- C1 Hf1 Si1 Ti1 (Pmn2_1, orthorhombic): DFT (PBEsol) formation energy per atom -0.56 eV/atom
- Ni1 Ru1 (1 0 1) (P4/mmm, tetragonal), 4.2 Å thick: DFT (PBE) average distance from each atom to its closest neighbor 2.480 angstrom, slab thickness between the outermost nuclei 2.099 angstrom, closest atom–atom distance 2.419 angstrom
- Al1 Li2 O4 V1 (Pmmn, orthorhombic), neutral vacancy on the Li sublattice, simulation box of 32 atoms: PBE0 theoretical electronic gap between occupied and empty levels 0.000 eV, net μ_spin per cell 7 Bohr magnetons, largest atomic spin magnetic moment 1.334 Bohr magnetons
- Ba2 Ge3 Si1 (C222_1, orthorhombic): PET-OMat-S (machine-learned potential) incompressibility 39 GPa
- bcc lithium metal: DFT (PBE) density of electronic states g(E) within roughly 0.4 eV on either side of the Fermi level 0.486 states/eV per atom, direction-averaged ω_p 6.710 eV, orientationally averaged ρλ figure of merit 9.481 10⁻¹⁶ Ω m² [experiment: plasma energy = 6.4 eV (Drude fit to optical data)]
- Hf1 Se2 Te2 Zr1 (Pm, monoclinic), two-dimensional (2D) nanosheet, 1L nanosheet: PBE+D3(BJ) average distance from each atom to its closest neighbor 2.738 angstrom, thickness d from the bottommost to the topmost atom 3.393 angstrom, a 3.824 angstrom, lattice constant b 6.618 angstrom
- Hf1 N2 Ti3 (0 1 0) (Amm2, orthorhombic), 10.4 Å thick: rev-vdW-DF2 (remark: doubtful: it includes the strain energy of another functional's geometry) surface energy γ 2.45 J/m²
- As1 In3 P2 (P3m1, trigonal): DFT (PBEsol) a 4.204 angstrom, cell length c 10.29 angstrom
- S1 Se1 Ti1 (P-3m1, trigonal): DFT (LDA) density of electronic states g(E) within roughly 0.4 eV on either side of the Fermi level 0.301 states/eV per atom
- Mo1 O6 Sn1 Sr1 (P312, trigonal), neutral Sn interstitial, simulation box of 27 atoms: DFT (PBEsol) displacement d_max of the most displaced host atom 2.621 angstrom
- Hf1 Si8 Ta1 Ti2 (Pm, monoclinic), neutral Hf antisite on the Ti site (site 2 of 2), relative to the pure elements, supercell of 24 atoms: DFT (PBEsol) E_f 0.14 eV
- Sc5In2N7 (C2/m), neutral Sc vacancy (site 2 of 3), 42-atom cell: DFT (PBE) (remark: doubtful: the moment doesn't fit the electron count, so bands are partly filled on this k-mesh) net μ_spin per cell 0.628 Bohr magnetons, largest atomic spin magnetic moment 0.052 Bohr magnetons
- O5 Sn1 W1 (Pm, monoclinic), Ta atom occupying a W lattice site (site 1 of 2), site fraction 1/4: vdW-DF-cx net μ_spin per cell 0.966 Bohr magnetons, largest atomic spin magnetic moment 0.163 Bohr magnetons
- Mo1 Si6 W2 (1 0 0) (C2/m, monoclinic), 3.9 Å thick: DFT (r2SCAN) surface energy γ 2.37 J/m²
- In1 N4 Sc2 Y1 (1 0 0) (I-4m2, tetragonal), 9.3 Å thick: DFT (PBEsol) CBM depth below vacuum 2.77 eV
- Ga2NP (P3m1): DFT (PBE) density of electronic states g(E) within roughly 0.2 eV on either side of the Fermi level 0.078 states/eV per atom